Simulation summary

an optimally tuned hybrid gives AlN9 in #148 a calculated band gap of 6.94 eV.

hybrid DFT (HSE06) gives PbPtO3 in P63 a calculated band gap of 2.77 eV.

In experiments on BiCsS2 (γ), the band gap is 1.1 eV. r²SCAN+rVV10 predicts that BiCsS2 in #15 has a calculated band gap of 2.04 eV.

r²SCAN+rVV10 predicts that Hf2LaNaO6 in #44 has a calculated band gap of 4.68 eV.

hybrid DFT (HSE06) predicts that Li8Bi2O7 in Cm has a calculated band gap of 3.93 eV.

hybrid DFT (HSE06) predicts that ordered LiI0.5Br0.5 in #122 has a calculated band gap of 5.50 eV.

PBE0 predicts that barite-type BeBaF4 has a calculated band gap of 10.70 eV.

DFT (r2SCAN) predicts that GaFe4Ti2As in #123 has a calculated band gap of 0.48 eV.

r²SCAN+U gives FeAs3O6 in R3c a calculated band gap of 0.64 eV.

hybrid DFT (HSE06) gives Au2RbPS4 in #23 a calculated band gap of 2.34 eV.

DFT (r2SCAN) predicts that Cu3S2 in #204 has a calculated band gap of 0.00 eV.

DFT (r2SCAN) predicts that TlCsO2 in #160 has a calculated band gap of 1.44 eV.

hybrid DFT (HSE06) predicts that CdCs2IBr3 in #11 has a calculated band gap of 4.36 eV.

DFT (PBE) gives CoLaO2 in #166 a calculated band gap of 0.70 eV.

Measurements on CaTe (Fm-3m) find an optical gap of 4.1 eV. HSEsol gives B1 CaTe a calculated band gap of 2.18 eV.

DFT (r2SCAN) predicts that MnTlCs2F6 in #139 has a calculated band gap of 0.47 eV.